Simulation summary

| formula | symmetry | system | expt. | method | remark | result |
|---|---|---|---|---|---|---|
| monoclinic HfTi2VO8 | Cm | - | - | mBJ | - | maximum local spin moment 0.900 μ_B |
| MgCoF4 | Cmmm | - | - | DFT-PBEsol | - | maximum local spin moment 2.627 μ_B; shear modulus (VRH average) 41.05 GPa; polycrystalline Young's modulus (Hill) 108.9 GPa; Poisson's ratio νH in the Hill approximation 0.326; longitudinal wave speed cL in a polycrystal 6.381 km s⁻¹; transverse elastic wave velocity in the polycrystal 3.241 km s⁻¹ |
| monoclinic Cd2Mn3Te5 | Cm | - | - | r2SCAN+rVV10 | not the ground state | maximum local spin moment 4.448 μ_B |
| NiWO4 | P2/c | (001) surface, 4.9 Å film | - | DFT (LDA) | doubtful | maximum local spin moment 1.479 μ_B |
| tetragonal ordered Ga0.5Al0.5P | P-4m2 | neutral P self-interstitial, simulation box of 32 atoms | - | DFT-PBE | - | maximum local spin moment 0.112 μ_B |
| orthorhombic NaCoF4 | Cmmm | - | - | DFT-PBEsol | - | maximum local spin moment 2.934 μ_B |
| cubic CoSe2 | Pa-3 | (001) surface, 5.8 Å film | - | DFT-PBEsol | - | maximum local spin moment 0.938 μ_B |
| rhombohedral chromium trichloride | R-3 | - | ordered moment 2.86 μB (single crystal, for Cr, 5.5 K, single-crystal neutron diffraction) | DFT (LDA) | - | maximum local spin moment 2.878 μ_B |
| Ba3NBi | Pm-3m | C substituting for N, 25% C | - | PBE+D4 | doubtful | maximum local spin moment 0.256 μ_B |
| gadolinium(III) oxide | - | (0001) film, approx. thickness 12 Å, S instead of the outermost O | - | DFT-PBEsol | - | maximum local spin moment 6.780 μ_B |
| Ag2FeNi3O8 | R-3m | - | - | PBE+U | - | maximum local spin moment 3.892 μ_B |
| monoclinic NbV3O8 | C2/m | - | - | HSEsol | - | maximum local spin moment 1.175 μ_B |
| MnZnCl4 | - | sheet | - | DFT (r2SCAN) | - | maximum local spin moment 4.444 μ_B |
| hexagonal Tl2VCS | P-6m2 | (11-20) face, 3.4 Å thick | - | DFT (LDA) | doubtful | maximum local spin moment 1.004 μ_B |
| triclinic silicon dioxide | P-1 | neutral vacancy on the Si sublattice (site 1 of 2), simulation box of 36 atoms | - | HSE06@PBE | doubtful: differences from other cells or methods may come from unequal k-meshes, smearings or other settings | maximum local spin moment 0.586 μ_B |
| LaOH | P4/nmm | N substituting for O, 1 in 8 | - | AM05 | - | maximum local spin moment 0.403 μ_B |
| CdCl2-type CoCl2 | R-3m | - | ordered moment 3.1 μB (rhombohedral, for Co, neutron diffraction) | LDA+U | doubtful: the run may have ended in a false, metastable or unconverged electronic or spin state | maximum local spin moment 2.509 μ_B |
| tetragonal ZrTi3VN5 | I4mm | (110) face, 6.5 Å thick | - | HSE03 | - | maximum local spin moment 1.621 μ_B |
| MnS | R-3m | - | MnS (α, Fm-3m): ordered moment 5 μB (for Mn, 4.2 K) | DFT (r2SCAN) | - | maximum local spin moment 4.343 μ_B |
| trigonal ordered Sc0.5Al0.5N | P3m1 | Mg on the Sc site, 1 out of 9 | - | DFT-PBE | - | maximum local spin moment 0.084 μ_B |
| trigonal cadmium telluride | P3m1 | neutral vacancy on the Cd sublattice, simulation box of 36 atoms | - | revPBE+D3(BJ) | - | maximum local spin moment 0.000 μ_B |
| H4NiPdS2O10 | P-1 | - | - | DFT-PBE | - | maximum local spin moment 1.646 μ_B |
| cubic gadolinium monosulfide | Fm-3m | (110) face, 7.8 Å thick | - | DFT (r2SCAN) | not the ground state | maximum local spin moment 7.090 μ_B |
| layered Li2MnO3 | C2/m | - | ordered moment 2.296 μB (single crystal, for Mn, 10 K, single-crystal neutron diffraction) | DFT-PBEsol | - | maximum local spin moment 2.330 μ_B |